Computed values

* rhombohedral NiSbSn (space group No. 166): AM05 density of states within about 0.2 eV of the Fermi level 0.514 states/eV per atom
* tetragonal MgZnSiAl2 (space group No. 107): rMS-RPBEl calculated band gap 0.00 eV
* SrCuSn2Ge (space group I4mm): PBEsol density of states within about 0.2 eV of the Fermi level 0.263 states/eV per atom, shear modulus (Hill average) 23.61 GPa, Young's modulus (Hill average) 62.85 GPa, elastic constant C11 79.84 GPa, elastic constant C12 58.36 GPa, elastic constant C13 45.98 GPa
* AgNCO (space group P21/m): rev-vdW-DF2 formation energy -0.29 eV per atom; vs experiment: formation enthalpy -22.8 kcal/mol (cyanate, 298 K)
* rhombohedral NiCu4Al2 (space group No. 166), under uniaxial strain of +0.8% in the [11-20] direction: HSE06 density of states within about 0.2 eV of the Fermi level 0.251 states/eV per atom
* monoclinic KO3Br (space group No. 11): SevenNet-0 (machine-learned potential) volume 20.1 Å³ per atom; vs experiment: KO3Br (R3m): volume 16.95 Å³/atom (diffraction)
* monoclinic Ca2GaTe4 (space group No. 11): PET-OMAD-S (machine-learned potential) bulk modulus 32 GPa
* AgCrTe2 (space group Cm): MACE-MPA-0 (machine-learned potential) (remark: not the ground state) formation energy -0.16 eV per atom
* B2 yttrium antimonide: rVV10 (remark: doubtful: it includes the strain energy of another functional's geometry) formation energy -0.77 eV per atom; vs experiment: YSb (Fm-3m): formation enthalpy -249.3 kJ/mol, or -1.292 eV/atom (powder, high-temperature direct synthesis calorimetry)
* orthorhombic YLu2TaO7 (space group No. 63), biaxially strained by +0.75% in the (001) plane: HSE06 lattice constant a 7.409 Å, lattice constant b 10.45 Å, lattice constant c 7.371 Å, density 8.514 g/cm³, mean distance to the nearest neighbour 2.081 Å, shortest distance from Y to its first shell of neighbours 2.297 Å
* rock-salt mercuric selenide: HSE06 formation energy -0.10 eV per atom; vs experiment: HgSe (F-43m): formation enthalpy -10.4 kcal/mol, or -0.225 eV/atom (298 K)
* monoclinic BeGePSb (space group No. 9): LMBJ electron effective mass 0.33 electron masses